First-principles data

Crystal; Space group; System; Method; Remark; Result; experimental value
rhombohedral CdHg2S2Se; No. 160; -2.25% equibiaxial strain in (0001); hybrid DFT (HSE06); -; "calculated minimum direct band gap 0.628 eV; E_strain 8.373 meV per atom; average in-plane normal stress (+ tensile, − compressive) -2.223 GPa"; -
monoclinic C3BrN; No. 11; under an applied pressure of 8 GPa; DD-r2SCANH; -; calculated minimum direct band gap 4.510 eV; -
In2Br3I3; P-6; at 3 GPa; r2SCAN+rVV10; -; calculated minimum direct band gap 1.833 eV; -
palmierite-type Sr3V2O8; -; (10-10)-plane biaxial strain: +2%, cell clamped out of plane; hybrid DFT (HSE06); -; "calculated minimum direct band gap 5.499 eV; E_strain 6.806 meV per atom; average in-plane normal stress (+ tensile, − compressive) 3.905 GPa"; unstrained Sr3V2O8 (R-3m): band gap 3.75 eV (powder, UV-vis diffuse reflectance)
triclinic C4H10N4S2; No. 2; under an applied pressure of 4 GPa; vdW-DF2; -; calculated minimum direct band gap 3.308 eV; -
TlPbIBr2; Cmc21; on the lattice of CsPbIBr2; hybrid DFT (HSE06); -; calculated minimum direct band gap 3.502 eV; -
Cu2PbGeS2Se2; C2; on the lattice of Cu2CdGeS2Se2; DFT (r2SCAN); -; calculated minimum direct band gap 1.441 eV; -
Sn2SeTe; Pmn21; -; HSE12; -; calculated minimum direct band gap 1.315 eV; -
triclinic C5H7N11O6; No. 2; under an applied pressure of 0.5 GPa; optB88-vdW; -; calculated minimum direct band gap 1.595 eV; -
cubic Li2MgSn; No. 216; -; hybrid DFT (HSE06); doubtful: the gap is so narrow that the bands may be crossed or inverted; calculated minimum direct band gap 2.124 eV; -
rhombohedral AuScO2; No. 166; -; hybrid DFT (HSE06); -; "calculated minimum direct band gap 2.952 eV; hole conductivity effective mass (directional harmonic mean) 0.397 m_0"; -
GeSnSSe3; Cm; -; rev-vdW-DF2; doubtful: the gap is so narrow that the bands may be crossed or inverted; calculated minimum direct band gap 0.379 eV; -
monoclinic ordered Zn0.4Hg0.6S0.4Te0.6; No. 8; -; B3PW91; -; calculated minimum direct band gap 0.565 eV; -
rhombohedral InBN2; No. 160; -; GW (G0W0@PBEsol); -; calculated minimum direct band gap 1.687 eV; -
monoclinic C18H8N4O2; No. 14; -; DSH; -; calculated minimum direct band gap 3.336 eV; -
Ti2FePdSb2; I-42d; at 2.5 GPa; EV93; -; calculated minimum direct band gap 0.854 eV; -